Simulation summary

Sr2SeS (R-3m) by AMSET without the carriers' screening of phonons (r2SCAN's bands fitted to HSE06's, with spin-orbit coupling) -> μn at 600 K from AMSET 12 cm2/V·s, AMSET-calculated power factor (PF) at 600 K, maximised over electron concentration 8.1 μW/(cm K²), Seebeck coefficient calculated with AMSET at 600 K and an electron concentration of 10¹⁹ cm⁻³ -382 uV/K, ZT at optimal n-type doping (T = 600 K, assumed κL) 0.34, μe (AMSET, 600 K, second-best axis) 12 cm2/V·s, polar optical phonon scattering rate of electrons in the pure crystal at 600 K 342.1 per ps
RuSb4 (C2/m) by r2SCAN meta-GGA -> total magnetic moment per atom 0.0 μB/atom
Ba2OTe (P4/nmm) by PBEsol, with HSE06's band energies -> basal-plane hole mobility (tetragonal, trigonal or hexagonal crystal) 15 cm2/V·s, μe ∥ c in a uniaxial crystal 27 cm2/V·s, ambipolar carrier mobility 20.2 cm2/V·s
HoCd2 (P6/mmm) by isotropic Eliashberg theory in r2SCAN -> isotropic Eliashberg Tc 1.4 K
CaNb2O4 (Pbcm) by r2SCANh -> computed smallest valence-to-conduction band separation at the same k-point 2.35 eV, density 5.52 g cm⁻³, decomposition energy ΔEd (compound minus competing phases) -82 meV/atom
Y4Te7 (C2/m) by HSE06 hybrid DFT -> computed smallest valence-to-conduction band separation at the same k-point 1.21 eV, computed band gap with SOC 0.87 eV
Y5GaS4 (I4/m) by r2SCAN meta-GGA -> phonon-limited resistivity at room temperature along the most conductive direction (r2SCAN) 22.48 micro-ohm cm
La3GaO (Pm-3m) by r2SCAN+rVV10 -> density 6.73 g cm⁻³, decomposition energy ΔEd (compound minus competing phases) -1 meV/atom, cohesive energy Ec 5.25 eV/atom, DOS at EF 0.54 per eV per atom
Bi2GeO5 (Cmc21) by HSE06 hybrid DFT -> electron Fermi-surface complexity factor calculated with the HSE06 hybrid functional 1.1, effective mass m* of electrons along the axis of smallest mass from the HSE06 hybrid functional 0.43 mₑ, largest principal electron effective mass (HSE06) 1.18 mₑ, min[E_CB2(k) − E_CB1(k)] for k near the CBM (HSE06) 0.78 eV, assured Nv*K* for electrons (HSE06) 1.1, assured HSE06 electron DOS effective mass 0.60 mₑ
DyAsO4 (I41/amd) by r2SCAN meta-GGA (remark: 4f levels left out) -> computed Eg 4.8 eV
Er7Au2Te2 (C2/m) by r2SCAN+rVV10 -> atomic volume 26 Å³/atom; vs observed: volume = 26.43 Å³/atom (293 K, diffraction)
Mn6Fe2Co (Amm2) by r2SCAN meta-GGA -> total magnetic moment per atom 0.4 μB/atom
Ba3Ir (Pnma), (031) surface by r2SCAN meta-GGA -> work function 2.4 eV
CaGeN (P4/nmm) by r2SCAN meta-GGA -> Λ at κ_cum/κL = 0.5 (r2SCAN phonon BTE, 300 K) 12.1 nm, Γ_4ph/Γ_total of heat-carrying phonons at room temperature (r2SCAN, BTE) 14.0 %
Mn3Zn11 (Immm) by Meep, on r2SCAN -> wire-grid polarisation extinction ratio for 365 nm light 29.3 dB, optical transmission through the wire-grid polarizer (WGP) at 365 nm 71 %
AgCuZnSiTe4 (I-4) by an optimally tuned hybrid (PBE-based) -> short-range HFX fraction αSR (tuned) 31.2 %, spread Ω of the Wannier function used in the optimal tuning 3.18 Å²
Ca2Mg2CuP3 (P63/mmc) by r2SCAN+rVV10 -> total magnetic moment per atom 0.0 μB/atom
Sr3OsO7 (P4/mbm) by r2SCAN meta-GGA -> atomic volume 14 Å³/atom
AcOF (F-43m) by r2SCAN meta-GGA -> enthalpy of formation -4.1 eV/atom
NdCu4Be (P-6m2) by DFT (PBEsol) -> electron-phonon-coupling-weighted log-average phonon energy 13.1 meV, clean-limit London penetration depth 48 nm, ξ_clean 250 nm, relative spread of the superconducting gap Δk across the Fermi surface 49 %, λ × mean-squared phonon energy 215 meV²
SiTe (Pnma) by r2SCAN meta-GGA -> shear modulus G 11 GPa, E 28 GPa
ordered ZnTe0.25Se0.75 (R3m) by strained cells' stresses (r2SCAN+rVV10) -> longitudinal elastic constant cl (input to AMSET) 101 GPa
Rb3CuSe2 (R-3c), (01-12) surface by r2SCAN+rVV10 -> γ_surf 0.3 J/m²
Zr2Nb2C3 (R-3m), (10-14) surface by r2SCAN+rVV10 -> γ_surf 2.7 J/m²